hafnium zirconium titanium sulfide (HfZr2TiS8) in Amm2, No. 38; HSE06; calculated smallest direct gap 1.979 eV
chalcopyrite magnesium silicon diphosphide in I-42d, No. 122; HSE06@PBE; calculated smallest direct gap 1.934 eV; vs experiment: band gap = 2.03 eV (chalcopyrite, 298 K, pseudodirect, E perpendicular to c, photoconductivity)
(0001)-oriented phenacite-type trigermanium tetranitride surface, 4.6 Å film; PBE0@PBE; calculated smallest direct gap 2.356 eV
gallium aluminum arsenide (Ga2AlAs3) in I-4m2, No. 119; LDA (remark: doubtful: the result may owe much to the strain of another method's geometry); calculated smallest direct gap 0.419 eV
orthorhombic ZnSiN2 in Pna21; HSE06@PBE; calculated smallest direct gap 5.198 eV
cadmium mercury beryllium sulfide (CdHgBe2S4) in P3m1, No. 156, (11-20) surface plane, 3.7 Å film; PBE0@PBE; calculated smallest direct gap 4.134 eV
Janus SSeSn in P3m1, No. 156, free-standing 2D crystal, 1 layer; HSE06@PBE; calculated smallest direct gap 2.118 eV
wurtzite magnesium monoxide; LDA; calculated smallest direct gap 3.398 eV; vs experiment: MgO (rock salt, Fm-3m): band gap = 7.7 eV
pyrite-type magnesium ditelluride; PBE; calculated smallest direct gap 1.132 eV
C2SiZr in P6_3mc, No. 186; HSE06@PBE; calculated smallest direct gap 1.653 eV
(11-20)-oriented N-phase sodium metaniobate surface, 8.1 Å film; PBEsol; calculated smallest direct gap 2.861 eV; vs experiment: bulk NaNbO3 (Pbcm): smallest direct gap = 4.45 eV (295 K, spectroscopic ellipsometry)
In2PAs in R3m, (11-20) surface, 8.6 Å film; PBE; calculated smallest direct gap 0.985 eV